Computed values

At the r2SCAN+rVV10 level, AgAuH2O2 (Pnnm) shows a total magnetic moment per atom of 0.00 μB/atom.
At the HSE06 level, Ag3GaI6 (C2) shows a calculated band gap of 2.53 eV.
According to PBEsol, Al15CrTi4 (I4/m) has a cell volume per atom of 15.2 Å3/atom.
At the r2SCAN+rVV10 level, LaSbSiZn (P1) shows a cell volume per atom of 26.1 Å3/atom.
At the r2SCAN level, Mo5N6 (P6_322) shows a cell volume per atom of 10.4 Å3/atom.
According to r2SCAN+U, SrGe2O5 (P43) has a crystallographic density Dx of 5.07 g/cm^3.
According to r2SCAN, NaFeO2 (sodium ferrite) (P31c) has a total magnetic moment per atom of 0.00 μB/atom. In experiments on NaFeO2 (R-3m), the saturation moment per atom is 1.25 μB (in a saturating field, pulsed-field magnetization to 25 T).
According to r2SCAN+rVV10, AsMn2RbTe (I4mm) has a K0 of 28 GPa.
According to r2SCAN, BPdZr (C2) has a crystallographic density Dx of 8.47 g/cm^3, an energy above the lowest-energy combination of other phases of 121 meV atom⁻¹, a cohesive energy of 6.14 eV/atom and an electronic density of states at the Fermi level N(EF) of 0.35 per eV per atom.
At the r2SCAN+rVV10 level, AgCu5P2 (P4/nmm) shows a crystallographic density Dx of 7.46 g/cm^3, an energy above the lowest-energy combination of other phases of 36 meV atom⁻¹, a cohesive energy of 3.92 eV/atom and an electronic density of states at the Fermi level N(EF) of 0.36 per eV per atom.
At the r2SCAN level, GeO4Pd (P2_1/c) shows a shear modulus μ of 124 GPa and a tensile modulus of 314 GPa.
According to r2SCAN+rVV10, WNi3P4 (C2/m) has a cell volume per atom of 12.8 Å3/atom.
According to r2SCAN+rVV10, Mg3P4W (Pca2_1) has a crystallographic density Dx of 4.17 g/cm^3, an energy above the lowest-energy combination of other phases of 84 meV atom⁻¹ and a cohesive energy of 4.09 eV/atom.
At the revTPSS level, YFe2GaGe (I4mm) shows a total magnetic moment per atom of 0.00 μB/atom.
According to r2SCAN+rVV10, Ca3Se4Zr (P3m1) has a cell volume per atom of 23.9 Å3/atom.
At the r2SCAN level, CoIrTi4 (F-43m) shows a cell volume per atom of 15.4 Å3/atom.
According to HSE06, B3LuO6 (Pca2_1) has a calculated minimum direct band gap of 7.82 eV.
At the r2SCAN+rVV10 level, AgHgTe2Tl (Pnma) shows a K0 of 33 GPa.
At the r2SCANh level, Bi2CsCuS4 (Cmc2_1) shows a total magnetic moment per atom of 0.00 μB/atom.
According to HSE06, Ba2CaTeO6 (Fm-3m) has a calculated minimum direct band gap of 5.32 eV and a bandgap calculated with spin–orbit coupling (SOC) of 5.32 eV.
According to r2SCANh, CaHf2O6Ta (Immm) has a cell volume per atom of 12.7 Å3/atom.
At the r2SCAN level, Co3Ge (Fm-3m) shows a largest atom-resolved magnetic moment of 1.86 Bohr magnetons, a saturation magnetic polarisation Js of 1.15 T, a magnitude of the spin polarization at the Fermi level of 54 % and an energy gain of the FM state over the most stable alternative spin configuration of 114 meV per magnetic atom.
According to r2SCAN, Ge2O5Pd3 (Cmmm) has a cell volume per atom of 12.4 Å3/atom.
At the PBEsol level, Ga3Ge5Zn2 (P-3m1) shows a crystallographic density Dx of 5.58 g/cm^3 and an electronic density of states at the Fermi level N(EF) of 0.14 per eV per atom.